DFT results

formula  symmetry  system  functional  result  lab value
rock-salt LaP  Fm-3m  -  DFT (PBEsol)  isotropic shear modulus μ (Hill approximation) 45.96 GPa; Hill-averaged Young's modulus 115.2 GPa; single-crystal elastic constant C11 179.5 GPa; single-crystal elastic constant C12 26.82 GPa; single-crystal elastic constant C44 32.31 GPa; ω_max(Γ) of the simulation cell 222.1 cm^-1  -
B2 YAg  -  -  PET-OMAD-S (machine-learned potential)  isotropic shear modulus μ (Hill approximation) 27.64 GPa; Hill-averaged Young's modulus 73.00 GPa; single-crystal elastic constant C11 92.88 GPa; single-crystal elastic constant C12 55.19 GPa; single-crystal elastic constant C44 35.73 GPa; VRH Poisson's ratio 0.320  C11 102.4 GPa (300 K, experiment quoted from Morris et al. 2004), C12 54 GPa (300 K, experiment quoted from Morris et al. 2004), C44 37.2 GPa (300 K, experiment quoted from Morris et al. 2004)
rhombohedral NaYS2  R-3m  -  PET-OMAD-S (machine-learned potential)  isotropic shear modulus μ (Hill approximation) 32.07 GPa; Hill-averaged Young's modulus 78.49 GPa; single-crystal elastic constant C11 104.1 GPa; single-crystal elastic constant C12 28.12 GPa; single-crystal elastic constant C13 23.86 GPa; single-crystal elastic constant C33 73.12 GPa  -
rocksalt BaO  Fm-3m  -  DFT (PBEsol)  isotropic shear modulus μ (Hill approximation) 37.74 GPa; Hill-averaged Young's modulus 97.55 GPa; single-crystal elastic constant C11 136.7 GPa; single-crystal elastic constant C12 49.23 GPa; single-crystal elastic constant C44 34.20 GPa; ω_max(Γ) of the simulation cell 166.6 cm^-1  shear modulus 36 GPa (298 K), C11 121 GPa (rocksalt), C12 48.1 GPa (single crystal, 293 K, ultrasonic), C44 34.4 GPa (cubic, single crystal, 298 K)
monoclinic ordered Ba1.5Sr0.5NBr  Pm  -  DFT (PBEsol)  isotropic shear modulus μ (Hill approximation) 20.76 GPa; Hill-averaged Young's modulus 53.89 GPa; ω_max(Γ) of the simulation cell 368.2 cm^-1; mixing enthalpy with respect to R-3m Sr2NBr and R-3m Ba2NBr 8.586 meV per atom; VRH Poisson's ratio 0.298; polycrystalline P-wave velocity 3.703 km s⁻¹  -
tetragonal ordered CsI0.5Cl0.5  P4/mmm  -  DFT (PBEsol)  isotropic shear modulus μ (Hill approximation) 8.75 GPa; Hill-averaged Young's modulus 21.86 GPa; ω_max(Γ) of the simulation cell 92.70 cm^-1; VRH Poisson's ratio 0.249; polycrystalline P-wave velocity 2.442 km s⁻¹; transverse wave speed c_T in a polycrystalline solid 1.412 km s⁻¹  -
delafossite CuGaO2  R-3m  at 15 GPa  PET-OMAD-S (machine-learned potential)  isotropic shear modulus μ (Hill approximation) 50.29 GPa; Hill-averaged Young's modulus 140.6 GPa; single-crystal elastic constant C11 310.3 GPa; single-crystal elastic constant C12 140.0 GPa; single-crystal elastic constant C13 159.4 GPa; single-crystal elastic constant C33 636.3 GPa  -
hcp Lu  -  under 1 GPa  PET-OMAD-S (machine-learned potential)  isotropic shear modulus μ (Hill approximation) 27.91 GPa; Hill-averaged Young's modulus 70.84 GPa; single-crystal elastic constant C11 93.29 GPa; single-crystal elastic constant C12 35.07 GPa; single-crystal elastic constant C13 25.10 GPa; single-crystal elastic constant C33 103.4 GPa  Lu (P63/mmc) at ambient pressure: Young's modulus 68.6 GPa, C33 80.9 GPa (single crystal); Lu (hcp, P63/mmc) at ambient pressure: shear modulus 27.1 GPa (300 K), C11 88.96 GPa (single crystal, 147.4 K), C12 32 GPa (single crystal, 300 K), C13 28.1 GPa (single crystal, 147.4 K)